Computed values

When inverse Heusler Mn2CoGe (space group F-43m) (-2.25% biaxial strain in the (001) plane, other dimensions held) is calculated with DFT-PBEsol, the magnetic moment per atom is 0.8 Bohr magnetons per atom. Measurements on unstrained Mn2CoGe (F-43m) find a saturation moment per atom of 0.7475 μB (polycrystal, 5 K, SQUID).
When CuLaF6 (space group R-3m, No. 166) is calculated with DFT (r2SCAN), the magnetic moment per atom is 0.2 Bohr magnetons per atom.
We ran LDA (VWN) on NiCoFe2 (space group P4/mmm, No. 123) ((110) plane strained biaxially by -3%) and found that its magnetic moment per atom is 1.9 Bohr magnetons per atom.
We ran DFT (r2SCAN) on AlCu2Pt2Co (space group Fmm2, No. 42) (remark: doubtful: the cells may be in different spin or electronic states, so their differences needn't come from the stated change) and found that its magnetic moment per atom is 0.3 Bohr magnetons per atom.
We ran HISS on Zn2Pt2Co2ZrHf (space group P-4m2, No. 115) and found that its magnetic moment per atom is 0.3 Bohr magnetons per atom.
When Ni5Co (space group Cmmm, No. 65) is calculated with rMS-RPBEl, the magnetic moment per atom is 0.9 Bohr magnetons per atom.
When FeY6O12 (space group R-3, No. 148) is calculated with DFT (LDA), the magnetic moment per atom is 0.2 Bohr magnetons per atom.
When Fe2AgSbTe4 (space group Fmm2, No. 42) is calculated with DFT (LDA) (remark: not the ground state), the magnetic moment per atom is 0.8 Bohr magnetons per atom.
We ran r2SCAN+rVV10 on W3VSe5Te3 (space group P3m1, No. 156) and found that its magnetic moment per atom is 0.1 Bohr magnetons per atom.
When Ni2Fe3Mn2 (space group I4mm, No. 107) is calculated with DFT (r2SCAN) (remark: doubtful: the cells may be in different spin or electronic states, so their differences needn't come from the stated change), the magnetic moment per atom is 1.3 Bohr magnetons per atom.
We ran N12 on LuCu2O4 (space group I41/a) and found that its magnetic moment per atom is 0.1 Bohr magnetons per atom.
When SnCo4Fe (space group C2/m, No. 12) is calculated with TM, the magnetic moment per atom is 1.3 Bohr magnetons per atom.
We ran DFT (LDA) on ZnCo3Ca2 (space group R-3m, No. 166) and found that its magnetic moment per atom is 0.5 Bohr magnetons per atom.
We ran DFT-PBEsol on CuCo2Ca2O5 (space group Amm2, No. 38) (biaxially strained by +2% in the (001) plane, cell otherwise fixed) and found that its magnetic moment per atom is 0.4 Bohr magnetons per atom.
When PtCo2SiGe (space group Amm2, No. 38) (at p = 4 GPa) is calculated with v2-sregTM, the magnetic moment per atom is 0.0 Bohr magnetons per atom.
We ran r2SCAN+rVV10 on CoMn2S2O4 (space group Cm, No. 8) and found that its magnetic moment per atom is 0.7 Bohr magnetons per atom.
When CsIrF6 (space group R-3m) is calculated with DFT-PBEsol, the magnetic moment per atom is 0.2 Bohr magnetons per atom.
We ran GAM on VNiO4 (space group Imma, No. 74) ((001) plane strained biaxially by +1.2%) and found that its magnetic moment per atom is 0.2 Bohr magnetons per atom.
We ran hybrid DFT (HSE06) on CoFCl (space group P2_1/m, No. 11) (FM configuration) and found that its magnetic moment per atom is 1.0 Bohr magnetons per atom.
We ran OFR2 on Al2IrMn2B2 (space group Cmmm, No. 65) and found that its magnetic moment per atom is 0.2 Bohr magnetons per atom.
We ran DFT-PBEsol on CoN2 (space group Pnnm, No. 58) and found that its magnetic moment per atom is 0.2 Bohr magnetons per atom.
When Pd3Ni13 (space group P-6m2) is calculated with hybrid DFT (HSE06), the magnetic moment per atom is 0.8 Bohr magnetons per atom.
When MnPdLaGe2 (space group I-4m2, No. 119) (magnetic ordering: UUD) is calculated with DFT-PBEsol, the magnetic moment per atom is 0.2 Bohr magnetons per atom.
When Ti2Br5Cl (space group Amm2, No. 38) (fixed Zr2Br5Cl cell) is calculated with DFT (r2SCAN), the magnetic moment per atom is 0.2 Bohr magnetons per atom.